cubic KTaO3 (potassium tantalum oxide) (Pm-3m, #221), hydrogen on the oxygen site, 1 in 24 by HSE06 => calculated widest gap near the Fermi level 3.491 eV, calculated gap between filled and empty levels 0.000 eV; vs experimental value: undoped KTaO3 (Pm-3m): band gap 3.5 eV (powder, diffuse reflectance)
monoclinic GeLu2O7Si (Cm, #8), neutral hydrogen interstitial defect, 33-atom cell, from the pure elements by HSE06 => formation energy 3.0 eV
trigonal intermetallic Zr2Ni4InGa (P-3m1, #164), (11-20) face, 10.4 Å film by SOGGA => density of states within about 0.2 eV of the Fermi level 0.777 states/eV per atom
tetragonal intermetallic Hf5Fe4Al (P4/mmm, #123) by r2SCAN => density of states within about 0.4 eV of the Fermi level 0.453 states/eV per atom, spin polarisation near the Fermi level 36.66 %, largest spin moment on one atom 1.242 μB
Si4CGe3 (Pmm2), N substituting for C, 1 in 4 by r2SCAN => calculated widest gap near the Fermi level 0.371 eV, calculated gap between filled and empty levels 0.000 eV
orthorhombic Hf2TiNbSi8 (hafnium titanium niobium silicide) (C222, #21) by r2SCAN => density of states within about 0.4 eV of the Fermi level 0.253 states/eV per atom
tetragonal SmMnSi (samarium manganese silicide) (P4/nmm, #129) by HSE06 => calculated band gap 0.0 eV
trigonal HfS4Se6Ti4 (P3m1, #156), antimony on the titanium site (site 2 of 4), 25% Sb by r2SCAN+D3(BJ)-ATM => density of states within about 0.4 eV of the Fermi level 0.333 states/eV per atom
Ta2Ge (Pnma) by r2SCAN+SOC => density of states within about 0.4 eV of the Fermi level 0.325 states/eV per atom
AgF3 (Im-3) by r2SCAN-L => density of states within about 0.4 eV of the Fermi level 0.266 states/eV per atom
orthorhombic Sr3Sn2O7 (strontium tin oxide) (Cmcm, #63), silver on the strontium site (8-fold site), 1 in 6 by MACE-MPA-0+D3(BJ) (machine-learned potential) => substitution energy 6.8 eV
monoclinic CsBiN (cesium bismuth nitride) (C2/m, #12), arsenic on the nitrogen site, 1 in 8 by LDA (remark: doubtful: it includes the strain energy of another functional's geometry) => substitution energy 1.4 eV
cubic PuSb (plutonium antimonide) (Fm-3m, #225), (0 0 1) face, 9.2 Å film by PBEsol+SOC => magnetic moment 2.3 μB per atom
hexagonal Ge3HfPRh6 (P-6m2, #187), tin on the germanium site, 1 in 9 by r2SCAN+rVV10 => density of states within about 0.4 eV of the Fermi level 0.441 states/eV per atom
trigonal Ba3Ti2MnO9 (barium titanium manganese oxide) (P-3m1, #164), neutral lithium interstitial defect, 45-atom cell, from the pure elements by r2SCAN => formation energy 0.0 eV
cubic Ra2CaPtO6 (radium calcium platinum oxide) (Fm-3m, #225), nitrogen on the oxygen site, 1 in 24 by HSE06 (remark: doubtful: the cells may differ in a second way, such as a distortion that only some of them made, so their differences needn't come from the stated change) => substitution energy 3.2 eV
Ru2Al11Pb (Imm2), close pair by PBEsol => density of states within about 0.4 eV of the Fermi level 0.363 states/eV per atom, interaction energy of the pair (negative for attraction) 0.188 eV
monoclinic intermetallic V6Mo (C2/m, #12), (1 0 0) face, 17.8 Å film by r2SCAN+SOC => calculated band gap 0.0 eV
tetragonal intermetallic Ti4CoPd (P4/mmm, #123), neutral vacancy on the titanium sublattice (14-fold site), 24-atom cell by r2SCAN => density of states within about 0.4 eV of the Fermi level 0.760 states/eV per atom, spin polarisation near the Fermi level 11.27 %, net spin moment of the cell 5.172 μB, largest spin moment on one atom 1.329 μB
trigonal HfPt2S3Se3 (P3m1, #156), phosphorus on the sulfur site (site 1 of 3), 1 in 12 by HSE06+D3(BJ) => calculated gap between filled and empty levels 0.000 eV
orthorhombic La2STe2 (Cmc21, #36), bismuth on the tellurium site (10-fold site), 1 in 12 by PBEsol => calculated gap between filled and empty levels 0.263 eV
YScCu (I4mm), (110) surface, 11.7 Å film by r2SCAN => surface energy 1.1 J/m²
orthorhombic B2Ru, antimony on the ruthenium site, 12.5% Sb by r2SCAN => density of states within about 0.4 eV of the Fermi level 0.297 states/eV per atom
triclinic N2OTi2 (P1, #1), neutral vacancy on the nitrogen sublattice (site 4 of 6), 30-atom cell, from the pure elements by r2SCAN => formation energy 1.6 eV
Fe2SiGe7As3P5 (P1) by r2SCAN => formation energy -0.1 eV per atom
tetragonal intermetallic MnFe2Pd4Ni5 (P4mm, #99), neutral vacancy on the nickel sublattice (next to 4 Fe and 8 Pd), 48-atom cell, from the pure elements by GAM (remark: doubtful: it includes the strain energy of another functional's geometry) => formation energy 1.5 eV
trigonal La3N2S (P-3m1, #164) by HSE06 (remark: doubtful: it includes the strain energy of another functional's geometry) => formation energy -1.7 eV per atom
rhombohedral intermetallic Ba2PtAl (R3m, #160), (11-20) face, 8.9 Å film by PBEsol => density of states within about 0.2 eV of the Fermi level 0.851 states/eV per atom
intermetallic Hf2Zn3, (001) surface slab, about 8 Å thick by HISS => density of states within about 0.2 eV of the Fermi level 0.725 states/eV per atom
orthorhombic Cd6S5Se (Pmmm, #47) by PBEsol => calculated gap between filled and empty levels 0.000 eV
tetragonal Ti2RuNiSb2 (titanium ruthenium nickel antimonide) (I-42d, #122), (1 1 0) face, 10.6 Å film by r2SCAN+rVV10 => surface energy 2.0 J/m²
tetragonal intermetallic Hf2PdAu3 (P4mm, #99) by MACE-MPA-0 (machine-learned potential) => shear modulus (Hill average) 48.51 GPa, Young's modulus (Hill average) 132.9 GPa, elastic constant C11 183.2 GPa, elastic constant C12 164.5 GPa, elastic constant C13 132.3 GPa, elastic constant C33 344.4 GPa